Calculated properties

ilmenite-type zinc metagermanate (space group R-3) was studied in r2SCAN+rVV10, where its computed band gap equals 3.2 eV. Au4Be2F3H3O8 (space group P2_1/m) was studied in PBE0, where its formation energy equals -1.1 eV/atom. The (10-14) surface of DyLiO2 (space group R-3m) (against: CdTe) was studied in r2SCAN+rVV10 (remark: the crystal distorts in a learned potential; 4f levels left out), where its semilocal ionisation energy equals 5.10 eV and its semilocal electron affinity equals 0.22 eV. Within r²SCAN, a neutral Va(O) center in BeIn2O4 (space group Pnma) is found to have a change of the net moment by a vacancy of 0.00 μB. The (314) surface of LiOs4Ta3 (space group I4/mmm) was studied in r²SCAN, where its work function equals 4.1 eV. CdZnBe2Te4 (space group Pc) was studied in HSE, where its computed least direct gap equals 2.76 eV. Within r2SCAN+rVV10, the (10-2) surface of Ge7HfSe24Si4 (space group P1) (remark: may be polar) is found to have a surface energy of 0.6 J/m2. Within r²SCAN, LaIrO (space group Cmcm) is found to have a density of 9.71 g/cm³, an energy above competing phases of 382 meV/atom, a cohesive energy of 6.56 eV/atom and a states at Fermi level of 0.34 per eV per atom. The (01-12) surface of silver bismuth sulphide (AgBiS2) (space group R-3m) was studied in r2SCAN+rVV10, where its surface energy equals 0.6 J/m2. Within r2SCAN+rVV10, the (100) surface of Al9InMg5Te20 (space group I-4) is found to have a surface energy of 0.6 J/m2. Within r2SCAN+rVV10, alpha-bismuth sesquioxide (space group P2_1/c) is found to have a formation energy of -1.2 eV/atom. Measurements on it find a formation enthalpy of -574 kJ/mol (monoclinic, 298 K). Within r²SCAN, SSi2Zr3 (space group Pmmn) is found to have a shear modulus of 83 GPa and a Young's modulus of 208 GPa. Ru2AlGe2 (space group I4/mmm) was studied in r²SCAN, where its formation energy equals -0.3 eV/atom. vanadium diboride (VB2) (space group I4_1/amd) was studied in r²SCAN, where its formation energy equals -0.8 eV/atom. Experimentally, VB2 (P6/mmm) has a formation enthalpy of -203.7 kJ/mol (298 K, phase equilibria). LiNbSSe (space group P6_3mc) was studied in r2SCAN+rVV10, where its formation energy equals -1.3 eV/atom. Within r²SCAN, CsI6K3Mg (space group R-3c) is found to have a density of 3.53 g/cm³, an energy above competing phases of 38 meV/atom and a cohesive energy of 2.70 eV/atom. Within HSE, K2PdS12Si5 (space group I4/mcm) is found to have a computed band gap of 3.1 eV. Pt6Sb (space group P6_3/m) was studied in r²SCAN, where its formation energy equals -0.1 eV/atom. Pt4Si7 (space group P-43m) was studied in r²SCAN, where its volume equals 17 Å³/atom. Within r²SCAN, a neutral Va(Fe) center in isoferroplatinum (FePt3) (Fe-rich) is found to have a formation energy of 1.7 eV. The (10-10) surface of CoNi2 (space group P6_3/mmc) was studied in r²SCAN, where its work function equals 4.9 eV. Within r²SCAN, Y3NiSb3 (space group P-3m1) is found to have a volume of 26 Å³/atom. Within a learned potential, on slabs that it relaxed and DFT didn't, GaGd2O7Ta (space group Imma) (face: (0 0 1)) is found to have a mean surface energy of the equilibrium shape, from slabs that a learned potential relaxed and DFT didn't of 1.39 J/m², a share of the equilibrium shape on its main form of face, from slabs that a learned potential relaxed and DFT didn't of 38 %, a flatness of the equilibrium shape, from slabs that a learned potential relaxed and DFT didn't of 1.12, an elongation of the equilibrium shape, from slabs that a learned potential relaxed and DFT didn't of 1.04, a sphericity of the equilibrium shape, from slabs that a learned potential relaxed and DFT didn't of 0.91 and a share of the equilibrium shape on {001}, from slabs that a learned potential relaxed and DFT didn't of 0.00 %. silver fluosilicate (Ag2SiF6) (space group C2/m) was studied in r²SCAN, where its volume equals 13 Å³/atom. Mg2In12Sn10PTe23 (space group Imm2) was studied in r²SCAN, where its bulk modulus equals 43 GPa. Within r2SCAN+rVV10, the (10-1) surface of La3SiTe2 (space group C2/c) is found to have a work function of 3.1 eV. Within r²SCAN, BaGa3Ni5 (space group Cmmm) is found to have a volume of 16 Å³/atom. Within HSE, PbIn15O24 (space group P1) is found to have a computed band gap of 0.9 eV. Within r²SCAN, CuInSr (space group Pnma) is found to have a shear modulus of 22 GPa and a Young's modulus of 57 GPa. LaPd4Ra3 (space group P2_1/m) was studied in r²SCAN, where its bulk modulus equals 32 GPa. O32RaSc16Zn7 (space group P-43m) was studied in r2SCANh, where its volume equals 12 Å³/atom. Within r2SCAN+rVV10, Ge2SeTe (space group R3m) is found to have a shear modulus of 27 GPa and a Young's modulus of 65 GPa.